Calculated properties

Within DFT-PBEsol, a (0001)-oriented In3Ag2 surface (P-3m1) (film 5.8 angstroms in thickness) is found to have a theoretical bandgap energy of 0.00 eV.
SiGe2N4 (Imma) was studied in HSE06@PBE, where its theoretical bandgap energy equals 3.60 eV.
A (001) slab of Cu5Au (~13 Å thick ({111} of the parent cubic lattice), outermost Cu replaced by Mg) was studied in DFT (LDA), where its theoretical bandgap energy equals 0.00 eV.
ZnMgGeO4 (Imma) was studied in hybrid DFT (HSE06), where its theoretical bandgap energy equals 3.69 eV.
Within hybrid DFT (HSE06), Sr2HfZrS4O2 (C2/m) is found to have a theoretical bandgap energy of 1.73 eV.
Within DFT-PBEsol, the (100) surface of BaZrO3 (I4/mcm) (11.9 Å film) is found to have a theoretical bandgap energy of 3.51 eV. As measured, bulk BaZrO3 (cubic perovskite, Pm-3m) has a band gap of 4.8 eV (powder, UV-visible spectroscopy).
Within PBE0@PBE, AlIn5N6 (P31m) is found to have a theoretical bandgap energy of 1.80 eV.
Within DFT-PBE, ordered AgAl0.5Ga0.5SeTe (C2) is found to have a theoretical bandgap energy of 0.70 eV.
Within vdW-DF-C09, the (001) surface of MnP-type NiSi (Pnma) (14.0 Å film) is found to have a theoretical bandgap energy of 0.00 eV. In experiments on bulk NiSi (Pnma), the band gap is 0 eV (metallic, no gap).
a (100)-oriented ordered AlAs0.4Sb0.6 surface (I-4m2) (film 4.2 angstroms in thickness) was studied in hybrid DFT (HSE06), where its theoretical bandgap energy equals 1.98 eV.
Within vdW-DF-C09, a (100)-oriented ordered Ta0.5Nb0.5 surface (P21/m) (film 8.4 angstroms in thickness) is found to have a theoretical bandgap energy of 0.00 eV.
Within SCAN, Al2NiTi3Zr3 (Amm2) is found to have a theoretical bandgap energy of 0.00 eV.